DFT results

Mo3Si (Pm-3n)
functional: r2SCAN+rVV10 on rescaled r2SCAN geometries
E_form: -0.34 eV per atom
expt.: formation enthalpy -116.4 kJ/mol (298 K, Knudsen effusion)